First-principles data

According to B3LYP, siderite (FeCO3) (R-3c) has an atomic volume of 10.1 Å3/atom. In experiments on it, the volume is 9.77 Å³/atom (diffraction). According to LAK, InVO$_{4}$-III has an atomic volume of 13.8 Å3/atom. Measurements on it find a volume of 13.53 Å³/atom (diffraction). According to hybrid DFT (HSE06), C (Fd-3m) has an atomic volume of 5.6 Å3/atom. As measured, it has a volume of 5.67 Å³/atom (313 K, diffraction). At the DFT (PBEsol) level, Heusler Ni$_{2}$VSn (Fm$\bar{3}$m, no. 225) shows an atomic volume of 13.2 Å3/atom. Experiment gives it a volume of 13.74 Å³/atom (diffraction). According to vdW-DF-cx, cubic CeRh$_{3}$ (Pm$\bar{3}$m, no. 221) has an atomic volume of 16.1 Å3/atom. When it is measured, the volume is 16.28 Å³/atom (diffraction). At the optB86b-vdW level, antifluorite Na2Se (Fm-3m) shows an atomic volume of 26.2 Å3/atom. Experimentally, it has a volume of 26.31 Å³/atom (diffraction). According to r2SCAN0, orthorhombic GdPt (Pnma, no. 62) has an atomic volume of 22.6 Å3/atom. In the lab, it shows a volume of 22.25 Å³/atom (diffraction). According to PBEsol, at 300 K with vibrations, on the crystal relaxed again in that, rock-salt BaO has an atomic volume of 21.0 Å3/atom. According to r2SCAN+D4, D019 LaAl$_{3}$ has an atomic volume of 22.2 Å3/atom. According to DFT (r2SCAN), ilmenite NaBiO$_{3}$ (R$\bar{3}$, no. 148) has an atomic volume of 14.3 Å3/atom. Experimentally, it has a volume of 14.30 Å³/atom (diffraction). According to r2SCANh, alpha-GaF$_{3}$ has an atomic volume of 11.4 Å3/atom. In the lab, GaF3 (R-3c) shows a volume of 11.77 Å³/atom (293 K, diffraction). At the OFR2 level, hexagonal Ti$_{3}$AlC$_{2}$ (P6$_{3}$/mmc, no. 194) shows an atomic volume of 12.6 Å3/atom. At the revPBE+D3 level, orthorhombic OsB2 (Pmmn) shows an atomic volume of 9.0 Å3/atom. In experiments on it, the volume is 9.14 Å³/atom (diffraction). According to DFT (r2SCAN), orthorhombic Cs$_{2}$CdGe$_{3}$Se$_{8}$ (P2$_{1}$2$_{1}$2$_{1}$, no. 19) has an atomic volume of 33.0 Å3/atom. In the lab, it shows a volume of 31.10 Å³/atom (293 K, diffraction). According to MACE-MPA-0 (a learned potential that was trained on PBE), at its own relaxed structure and not DFT's, strontianite (SrCO$_{3}$) (Pnma, no. 62) has an atomic volume of 13.5 Å3/atom. In the lab, SrCO3 (Pnma) shows a volume of 12.76 Å³/atom (diffraction). According to r2SCAN+rVV10, SrB4O7 (Pmn21) has an atomic volume of 8.3 Å3/atom. In experiments on SrB4O7 (Pmn21), the volume is 8.37 Å³/atom (diffraction). According to B3LYP, hexagonal ZrIrSn (P$\bar{6}$2c, no. 190) has an atomic volume of 19.7 Å3/atom. In the lab, ZrIrSn (P-62m) shows a volume of 18.88 Å³/atom (diffraction). At the HSE06+D3 level, melilite-type Sr$_{2}$MgSi$_{2}$O$_{7}$ shows an atomic volume of 13.5 Å3/atom. Measurements on it find a volume of 13.81 Å³/atom (293 K, diffraction). At the SCAN level, orthorhombic ZrPd (Cmcm, no. 63) shows an atomic volume of 18.9 Å3/atom. According to DFT (PBEsol), monoclinic Hg$_{2}$SO$_{4}$ (P2/c, no. 13) has an atomic volume of 17.0 Å3/atom. Experimentally, it has a volume of 16.59 Å³/atom (295 K, diffraction). According to vdW-DF2, B20 FeGe has an atomic volume of 14.3 Å3/atom. In experiments on it, the volume is 12.89 Å³/atom (diffraction). According to rVV10, hausmannite (Mn$_{3}$O$_{4}$) has an atomic volume of 11.3 Å3/atom. Experiment gives Mn3O4 (I41/amd) a volume of 11.22 Å³/atom (diffraction). According to PBE+D3, orthorhombic SmCrO$_{3}$ has an atomic volume of 11.3 Å3/atom. In experiments on SmCrO3 (Pm-3m), the volume is 11.50 Å³/atom (diffraction). At the BEEF-vdW level, TaV$_{2}$ Laves phase (Fd$\bar{3}$m, no. 227) shows an atomic volume of 15.1 Å3/atom. Experiment gives it a volume of 15.29 Å³/atom (diffraction).